Calculated properties

Q: What does PBE+D3(BJ) give for corundum-type In₂O₃(0001) surface in R3̄c, #167 (4.9 Å slab) (remark: doubtful: it includes the strain energy of another functional's geometry)?
A: The specific surface energy is 1.4 J/m2.

Task: estimate the PW91 result for Sc₂O₃(112̄0) surface in R3m, #160 (8.5 Å slab).
Answer: conduction band minimum below the vacuum level 1.1 eV

Q: What does hybrid DFT (HSE06) give for Sr₂PH(112̄0) surface in P3m1, #156 (8.8 Å slab)?
A: The calculated minimum direct band gap is 1.894 eV.

Q: What does PBE0@PBE give for a neutral vacancy on the C sublattice (next to 1 Ge and 3 Si) in GeSi₂C₃ in P3m1, #156 (supercell size: 24 atoms) (remark: doubtful)?
A: The calculated largest eigenvalue gap in the neighborhood of the Fermi level is 1.076 eV.

Task: estimate the PET-MAD-S 1.6 (machine-learned potential) result for Cd₃MgS₂Se₂ in Cm, #8.
Answer: arithmetic mean of the Voigt and Reuss shear moduli 16.12 GPa and Young's modulus E in the Hill approximation 43.98 GPa

Q: What does DFT (LDA) give for In₂Si₂O₇ in C2/m, #12?
A: The lattice parameter a is 6.560 Å, the lattice parameter b is 8.541 Å, the c-axis lattice parameter is 4.684 Å and the lattice angle β of the conventional cell is 102.5 degrees.
As measured, it has a = 6.626, b = 8.604, c = 4.707 Å (single crystal, 300 K, single-crystal X-ray diffraction, on the paper's own axes).

Q: What does DFT (PBEsol) give for the (100) surface of La2Ni2In in P4/mbm (3.8 Å film)?
A: The density of electronic states g(E) within roughly 0.2 eV on either side of the Fermi level is 0.768 states/eV per atom.

Q: What does DFT (PBE) give for the (100) surface of PdNiGeSi in Pmn21 (6.8 Å film)?
A: The calculated energy band gap is 0.0 eV.

Q: What does PET-OMat-S (machine-learned potential) give for Pb4SiGe7 in P3m1?
A: The arithmetic mean of the Voigt and Reuss shear moduli is 19.47 GPa, the Young's modulus E in the Hill approximation is 50.77 GPa, the largest normal-mode wavenumber at the simulation cell's Brillouin-zone center is 322.4 cm^-1 and the ΔE_mix vs. P6̄m2 PbGe₂ and P6̄m2 PbSi₂ is 2.149 meV atom⁻¹.

Task: estimate the DFT (PBEsol) result for Zn₂SiO₄-II(110) surface (5.0 Å slab).
Answer: conduction band minimum below the vacuum level 4.9 eV

Task: estimate the r2SCAN+D3(BJ) result for Zn substituting for In (next to 1 In and 3 Te) in In2Ga2STe3 in P3m1 (1 in 8).
Answer: lattice parameter a 4.072 Å, c-axis lattice parameter 16.77 Å, avg. dopant–NN distance (4 neighbors) 2.624 Å and relative change in volume per atom -2.487 %

Q: What does DFT (PBE) give for an Au atom occupying a Co lattice site in Heusler Co₂FeGe (1 out of 16)?
A: The ΔE_sub is 2.0 eV.

Task: estimate the DFT (LDA) result for GaAlN₂ in P4/mmm, #123.
Answer: ΔE_mix vs. Fm3̄m AlN and Fm3̄m GaN 36.14 meV atom⁻¹

Task: estimate the DFT (r2SCAN) result for a neutral vacancy on the O sublattice (4-fold site) in NbZrO₄ in P4̄m2, #115 (supercell size: 24 atoms).
Answer: maximum host-atom displacement 0.453 Å

Task: estimate the PBE+D3(BJ) result for In2SeS in P-3m1.
Answer: lattice parameter a 3.958 Å, c-axis lattice parameter 16.45 Å, density ρ 5.071 g/cm^3, average nearest-neighbor distance 2.597 Å and average layer-to-layer distance 8.224 Å

Task: estimate the revPBE+D3 result for a neutral vacancy on the K sublattice in ZnMgK₂F₆ in Fm3̄m, #225 (supercell size: 30 atoms) (remark: doubtful).
Answer: net spin magnetic moment per cell 1 μ_B and maximum spin magnetic moment on a single atom 0.068 μ_B

Q: What does DFT (PBE) give for rhombohedral GaF₃(101̄0) surface (4.3 Å slab) (remark: doubtful: it includes the strain energy of another functional's geometry)?
A: The specific surface energy is 0.4 J/m2.

Q: What does DFT (PBE) give for the (100) surface of La2BiO2 in I4/mmm (6.1 Å film)?
A: The specific surface energy is 0.7 J/m2.

Task: estimate the DFT (r2SCAN) result for RbSbF₆(112̄0) surface in R3̄, #148 (7.7 Å slab).
Answer: ionisation energy 10.2 eV

Task: estimate the DFT (PBE) result for a neutral Ta antisite on the Nb site in NbTaC in P3m1, #156 (27-atom host supercell, chemical potentials taken from the elemental phases).
Answer: defect formation enthalpy ΔH_f -0.1 eV

Q: What does DFT (PBE) give for a Hf atom occupying a Sc lattice site in AlGa₂ScO₆ in R3, #146 (1 out of 4)?
A: The lattice parameter a is 5.127 Å, the c-axis lattice parameter is 13.67 Å, the avg. dopant–NN distance (6 neighbors) is 2.104 Å and the relative change in volume per atom is 2.155 %.

Task: estimate the RPBE result for TiHfSi₂(010) surface in Pmc2₁, #26 (5.1 Å slab).
Answer: density of electronic states g(E) within roughly 0.2 eV on either side of the Fermi level 1.077 states/eV per atom

Task: estimate the DFT (PBEsol) result for a (110)-oriented film of PbInTe₂ (≈13-Å-thick layer, film plane {100} in the underlying cubic frame, outermost Pb exchanged for Ge).
Answer: average nearest-neighbor distance 2.943 Å, separation of the outermost nuclei along the surface normal 9.626 Å and first-neighbor distance from a substitutional site to the film's host atoms 2.742 Å

Task: estimate the PW91 result for a (010)-oriented film of NiCoSi₂ (roughly 12 angstroms thick, using the ordered phase's crystallographic axes, outermost cobalt atoms replaced by platinum).
Answer: density of electronic states g(E) within roughly 0.2 eV on either side of the Fermi level 0.406 states/eV per atom